Calculated properties

compound  space group  case  method  remark  result  observed
Li₂CaTa₂O₇  I4/mmm  -  DFT-PBEsol  -  calculated bandgap 2.08 eV  -
CdSn₃O₄  P4mm  -  HSE06@PBE  -  calculated bandgap 0.93 eV  -
HfN  P6₃/mmc  under biaxial strain of -0.5% in the (0001) plane  DFT-PBEsol  -  out-of-plane strain normal to (0001) 0.248 %  -
InAlAs2  P3m1  +1.2% uniaxial strain along [0001]  DFT-PBEsol  -  unit-cell parameter a 4.138 Å; unit-cell parameter c 27.66 Å; D_calc 4.723 g/cc; average distance from each atom to its closest neighbor 2.520 Å; min. Al–1NN distance 2.473 Å; longest Al–X distance (X = first-shell neighbor) 2.515 Å  -
CuAu-ordered AgInSe₂  -  -  DFT-r2SCAN  -  lowest zone-center optical phonon frequency (negative if imaginary) 31.58 1/cm  -
spinel MgGa2O4  Fd-3m  -  GFN1-xTB (tight binding)  -  G_VRH 38.31 GPa; isotropic Young's modulus in the Voigt–Reuss–Hill (VRH) scheme 102.4 GPa; structural energy difference relative to the Imma form 118.8 meV per atom; isotropic Poisson ratio (VRH) 0.337; isotropic aggregate VP 5.638 km/s; polycrystalline shear wave velocity 2.796 km/s  -
rock-salt RbCl  Fm3̄m  -  DFT-PBEsol  -  calculated bandgap 4.89 eV  band gap 8.5 eV (rock salt, mostly low-temperature values)
Se  P3121  +1% uniaxial strain along [0001]  PBE+D3(BJ)  -  ΔE vs. the undeformed cell 0.563 meV per atom; uniaxial stress (tension positive) 0.670 GPa  -
In₄NPAs₂  R3m  -  PET-OMat-S (machine-learned potential)  -  G_VRH 26.07 GPa; isotropic Young's modulus in the Voigt–Reuss–Hill (VRH) scheme 68.04 GPa; elastic constant C11 92.32 GPa; elastic constant C12 40.01 GPa; elastic constant C13 35.58 GPa; elastic constant C33 117.7 GPa  -
ZnCl₂  R3̄m  at a pressure of 0.5 GPa  PBE+D3(BJ)  -  atomic volume 20.8 Å³ per atom  ZnCl2 (P21/c) at ambient pressure: volume 25.10 Å³/atom (diffraction)
CuBiF₄  R3̄m  -  DFT-PBE  -  electron effective mass 0.92 m_0  -
Fe₄CoPd  Pm  -  EAM (force field)  doubtful: it relaxed to a cell whose proportions differ from the given one's by over 8%; without LO-TO splitting  ω_max(Γ) 309 1/cm  -